ordered Cd₀.₆₂₅Hg₀.₃₇₅Te (Cm, monoclinic) was studied in PBE+D3 (remark: doubtful: the gap is so narrow that the bands may be inverted), where its hole conductivity effective mass (directional harmonic mean) equals 0.078 mₑ.

CdTe₂ (Pa3̄, cubic) was studied in DFT (LDA), where its computed Eg^dir equals 0.253 eV.

Within rigid-ion Morse (force field), tetragonal perovskite BaTiO₃ (-1% isotropic strain within the (001) plane) (remark: doubtful) is found to have a ΔE vs. the undeformed cell of 1.720 meV atom⁻¹ and an average in-plane stress (tensile positive) of -2.165 GPa.

In2Ga2S3Se (P3m1) was studied in revPBE+D3(BJ), where its computed band-gap energy equals 0.94 eV.

Within LAK, B2 LuAu (Pm-3m) is found to have a N(E) within ~0.2 eV of EF of 0.462 states/eV per atom and an average band velocity magnitude at EF of 7.967 10⁵ m/s.

Within DFT-PBE, In₂Al₂BN₅ (R3m, rhombohedral) is found to have a volume per atom of 11.8 Å3/atom.

CdMnSSe (Cm, monoclinic) was studied in HSEsol, where its magnetic moment per atom equals 0.00 μB per atom.

Within DFT-PBE, Ca₄Al₆O₁₃ (I4̄3m, cubic) (-3% isotropic strain within the (001) plane) is found to have a volume per atom of 14.8 Å3/atom. Experimentally, unstrained Ca4Al6O13 (I-43m) has a volume of 15.12 Å³/atom (diffraction).

Within HSE06@PBE, Ge3Si3N8 (C2) is found to have a computed band-gap energy of 4.49 eV.

BAs (P6̄m2, hexagonal) was studied in GFN1-xTB (tight binding), where its G_Hill equals 36.60 GPa, its Young's modulus E in the Hill approximation equals 94.18 GPa, its elastic stiffness coefficient c11 equals 395.8 GPa, its elastic stiffness coefficient c12 equals 154.4 GPa and its elastic stiffness coefficient c13 equals 0.55 GPa. In the lab, BAs (cubic, F-43m) shows a Young's modulus of 388 GPa (single crystal). In the lab, BAs (zincblende, F-43m) shows a shear modulus of 128 GPa (single crystal, averaged).

Within MACE-MPA-0 (machine-learned potential), PbSn₄S₅ (I4/mmm, tetragonal) (+1% [110] uniaxial strain) is found to have a volume per atom of 25.7 Å3/atom.

TaNbWC3 (I4mm) was studied in DFT-r2SCAN (remark: doubtful: it includes the strain energy of another functional's geometry), where its formation energy from the elements equals -0.39 eV atom⁻¹.

ordered In₀.₅Al₁.₅O₃ (R3, rhombohedral) was studied in MACE-MPA-0 (machine-learned potential) (remark: without LO-TO splitting), where its maximum zone-center phonon frequency (no LO-TO splitting) equals 692 cm-1.

MgCdSSe (P3m1) (+1.2% uniaxial strain along [11-20]) was studied in DFT-PBEsol, where its lattice parameter a equals 4.167 Å, its c lattice constant equals 6.716 Å, its volumetric mass density equals 4.037 g/cm3, its nearest-neighbor distance averaged over all atoms equals 2.497 Å, its smallest first-neighbour distance of sulfur equals 2.446 Å and its maximum distance from S to its first-shell neighbors equals 2.546 Å.

ordered Sn₀.₂₅Si₀.₇₅ (R3m, rhombohedral) (+1.5% [112̄0] uniaxial strain) was studied in DFT-PBEsol, where its ΔE vs. the undeformed cell equals 1.847 meV atom⁻¹ and its stress along the uniaxial loading direction (positive for tension) equals 1.669 GPa.

Hf₂TiTaO₈ (P2, monoclinic) was studied in DFT-PBEsol, where its magnetic moment per atom equals 0.06 μB per atom.

lonsdaleite Ge (ε_biax = -2.4% in the (101̄0) plane, all other strains zero) was studied in DFT-PBEsol (remark: doubtful: the k-mesh, or the interpolation on it, may be too coarse), where its lowest zone-center optical phonon frequency (negative if imaginary) equals 38.89 cm-1.

LiAg3O2 (Ibam) (+2% biaxial strain in the (001) plane) was studied in SevenNet-l3i5+D3(BJ) (machine-learned potential), where its ΔE vs. the undeformed cell equals 4.450 meV atom⁻¹ and its average in-plane stress (tensile positive) equals 2.488 GPa.

Within GW (G0W0 from PBE), LiCaGaP₂ (I4̄m2, tetragonal) is found to have a computed band-gap energy of 1.18 eV.

Within PET-MAD-S 1.6+D3(BJ) (machine-learned potential), NaYF₄ (R3̄m, rhombohedral) is found to have a formation energy from the elements of -4.00 eV atom⁻¹. Experimentally, NaYF4 (alloy, P-6) has a formation enthalpy of -2311 kJ/mol (298 K, oxide melt solution calorimetry).

Within MACE-MPA-0 (machine-learned potential), HfTaB₂ (P4/mmm, tetragonal) is found to have a bulk modulus K of 222 GPa.

Within DFT-PBE, HfNi₂Si₂ (I4/mmm, tetragonal) (+1.6% isotropic strain within the (001) plane) is found to have a lattice parameter a of 3.812 Å, a c lattice constant of 9.530 Å, a volumetric mass density of 8.441 g/cm3, a nearest-neighbor distance averaged over all atoms of 2.401 Å, a smallest first-neighbour distance of silicon of 2.269 Å and a maximum distance from Si to its first-shell neighbors of 2.305 Å.

Within PET-OMat-S (machine-learned potential), Tl₄As₃ (R3̄m, rhombohedral) is found to have an elastic stiffness coefficient c44 of 9.79 GPa, a Poisson's ratio from the Hill-averaged bulk and shear moduli of 0.373, a polycrystalline P-wave velocity of 2.168 km s⁻¹, a transverse wave speed cT in a polycrystalline solid of 0.974 km s⁻¹ and a ΘD (elastic) of 108.2 K.

Within DFT-PBE, FePt2Ni (Cmmm) (+1% biaxial strain in the (001) plane) is found to have a magnetic moment per atom of 0.00 μB per atom.